{"compound": "Li4Mn3O7", "space_group": "P-1, triclinic", "method": "r2SCAN+U", "atomic volume [Å3/atom]": 9}
{"compound": "NbRu6Al5", "space_group": "Immm, orthorhombic", "method": "r²SCAN", "atomic volume [Å3/atom]": 14}
{"compound": "K2NaInBi2", "space_group": "Ibam, orthorhombic", "method": "r2SCAN+rVV10", "atomic volume [Å3/atom]": 36}
{"compound": "TaCoCuGa", "space_group": "F-43m, cubic", "method": "r²SCAN", "atomic volume [Å3/atom]": 13}
{"compound": "YCoGa4", "space_group": "Cmcm, orthorhombic", "method": "r²SCAN", "atomic volume [Å3/atom]": 17}
{"compound": "SrCa3Co", "space_group": "P2_1/m, monoclinic", "method": "r²SCAN", "atomic volume [Å3/atom]": 39}
{"compound": "RhCu7", "space_group": "Fm-3m, cubic", "method": "r²SCAN", "atomic volume [Å3/atom]": 12}
{"compound": "Sr2CaWO6", "space_group": "C2/m, monoclinic", "method": "r²SCAN", "atomic volume [Å3/atom]": 14, "expt.": "Sr2CaWO6 (P21/c): volume = 13.84 Å³/atom (293 K, diffraction)"}